Calculated properties

[GW (G0W0 from HSE06)] AlMnY3PS6 (#1), dopants on mutually distant sites (remark: not the ground state): calculated widest gap near the Fermi level = 1.070 eV, calculated gap between filled and empty levels = 1.070 eV
[HSE] Zn3Be2SSe4 (#8), neutral Be vacancy (V_Be) (next to 2 S and 2 Se), 30-site supercell (remark: doubtful: the moment doesn't fit the electron count, so bands are partly filled on this k-mesh): calculated widest gap near the Fermi level = 3.054 eV, calculated gap between filled and empty levels = 0.000 eV, net spin moment of the cell = 1.25 μB, largest spin moment on one atom = 0.327 μB
[DD-PBE0+SOC] SnPbSSe (#8): calculated widest gap near the Fermi level = 0.852 eV, calculated gap between filled and empty levels = 0.852 eV
[B3LYP] ordered Si0.5Ge0.1875Sn0.3125 (#1): calculated widest gap near the Fermi level = 0.864 eV, calculated gap between filled and empty levels = 0.864 eV
[HSE] CsRb4I5 (R-3m), Tl substituting for Rb (site 2 of 2), 1 in 12: calculated widest gap near the Fermi level = 4.580 eV, calculated gap between filled and empty levels = 4.580 eV
[HSE] ordered Ga0.4Al0.6P0.8As0.2 (#44), neutral Al vacancy (V_Al) (site 1 of 3), 30-site supercell: calculated widest gap near the Fermi level = 1.408 eV, calculated gap between filled and empty levels = 0.000 eV
[HSE12] Sn3HfS4Se4 (#1): calculated widest gap near the Fermi level = 1.518 eV, calculated gap between filled and empty levels = 1.518 eV
[HSE12s] chalcopyrite CdGeP2 (#122): calculated widest gap near the Fermi level = 1.769 eV, calculated gap between filled and empty levels = 1.769 eV; vs experiment: band gap 1.8 eV
[HSE] Tl2YAcSe4 (#10), In-on-Tl substitution (In_Tl) (site 1 of 2), sublattice concentration 1/8: calculated widest gap near the Fermi level = 1.902 eV, calculated gap between filled and empty levels = 1.902 eV
[PBEsol0] SrCl4 (#2): calculated widest gap near the Fermi level = 4.789 eV, calculated gap between filled and empty levels = 4.789 eV
[DD-RSH-CAM] AlVO4 (F-43m), Se substituting for O, 1 in 16: calculated widest gap near the Fermi level = 5.843 eV, calculated gap between filled and empty levels = 5.843 eV
[HSE] Hg3Cs2I8 (#8), neutral Cs vacancy (V_Cs), 26-site supercell: calculated widest gap near the Fermi level = 2.624 eV, calculated gap between filled and empty levels = 0.000 eV
[GGA-PBEsol] NiAs-type MgTe (P63/mmc), Sn substituting for Mg, 1 in 24: calculated widest gap near the Fermi level = 0.846 eV, calculated gap between filled and empty levels = 0.846 eV; vs experiment: undoped MgTe (F-43m): band gap 3.5 eV (quoted in the Experimental column of Table 1)
[LDA] Al2GaBN4 (#82), Ge-on-Ga substitution (Ge_Ga), sublattice concentration 1/5: calculated widest gap near the Fermi level = 3.014 eV, calculated gap between filled and empty levels = 0.000 eV
[HSE] In5AlP5As (Cm), neutral Al-on-In antisite (site 5 of 5), 36-atom cell: calculated widest gap near the Fermi level = 1.585 eV, calculated gap between filled and empty levels = 1.585 eV
[DD-r2SCANH] TlNaRb2F6 (#225), neutral Tl-on-Rb antisite (Tl_Rb), 40-site supercell: calculated widest gap near the Fermi level = 7.820 eV, calculated gap between filled and empty levels = 7.820 eV
[r²SCAN] KInBr3 (P-3), Si substituting for In (site 2 of 2), 1 in 8: calculated widest gap near the Fermi level = 1.876 eV, calculated gap between filled and empty levels = 0.379 eV
[AM05] Li2H4O2BrI (#25): calculated widest gap near the Fermi level = 4.033 eV, calculated gap between filled and empty levels = 4.033 eV
[RS-DDH] MgK2Cl2I2 (#139), Te-on-Cl substitution (Te_Cl), sublattice concentration 1/10 (remark: doubtful): calculated widest gap near the Fermi level = 2.882 eV
[mBEEF] WBa2O5 (#62): calculated widest gap near the Fermi level = 3.180 eV, calculated gap between filled and empty levels = 3.180 eV; vs experiment: band gap 3.9 eV (powder, UV-vis diffuse reflectance)
[HSE] Mn2O3 (Ia-3), neutral O vacancy, 40-atom cell: calculated widest gap near the Fermi level = 0.545 eV, calculated gap between filled and empty levels = 0.545 eV, net spin moment of the cell = 64 μB, largest spin moment on one atom = 4.260 μB; vs experiment: Mn2O3 (Ia-3): band gap 1.4 eV (film, optical absorptance)
[N12-SX] LaBaNO (#160): calculated widest gap near the Fermi level = 1.921 eV, calculated gap between filled and empty levels = 1.921 eV
[GGA-PBEsol] K3F2Br (Immm), Se substituting for Br, 1 in 5: calculated widest gap near the Fermi level = 3.484 eV, calculated gap between filled and empty levels = 0.200 eV
[HSE] Hg3Cd3MgS7 (#8), Au-on-Hg substitution (Au_Hg) (site 3 of 3), with 11.1% gold: calculated widest gap near the Fermi level = 1.171 eV, calculated gap between filled and empty levels = 0.000 eV
[GGA-PBEsol] ordered Mg0.25Zn0.75O (#63): calculated widest gap near the Fermi level = 1.363 eV, calculated gap between filled and empty levels = 1.363 eV; vs experiment: Mg0.25Zn0.75O (alloy, P63mc): band gap 3.83 eV (film, optical absorption)
[r²SCAN] AlCuSTe (#9), Sb-on-Te substitution (Sb_Te), sublattice concentration 1/8: calculated widest gap near the Fermi level = 1.523 eV, calculated gap between filled and empty levels = 0.137 eV
[AM05] pyrite-type SiN2, B-on-Si substitution (B_Si), sublattice concentration 1/16: calculated widest gap near the Fermi level = 4.787 eV, calculated gap between filled and empty levels = 0.000 eV
[r²SCAN] AlGa2Sb3 (#157), Pb-on-Al substitution (Pb_Al), sublattice concentration 1/6: calculated widest gap near the Fermi level = 0.245 eV, calculated gap between filled and empty levels = 0.000 eV
[GW (G0W0 from r2SCAN)] RuY6I10 (#2), neutral O interstitial defect (O_i), 34-site supercell (remark: doubtful): calculated widest gap near the Fermi level = 1.001 eV
[BEEF-vdW] ordered HfSnS2.5Se1.5 (#6), Te-on-S substitution (Te_S) (site 3 of 5), with 10% tellurium: calculated widest gap near the Fermi level = 0.205 eV, calculated gap between filled and empty levels = 0.205 eV
[r2SCAN+rVV10] BaZrO3 (I4/mcm), V substituting for Zr, 1 in 8: calculated widest gap near the Fermi level = 1.356 eV, calculated gap between filled and empty levels = 0.941 eV; vs experiment: undoped BaZrO3 (cubic perovskite, Pm-3m): band gap 4.8 eV (powder, UV-visible spectroscopy)
[r2SCANh] Sr4PbS5 (I4/mmm): calculated widest gap near the Fermi level = 2.169 eV, calculated gap between filled and empty levels = 2.169 eV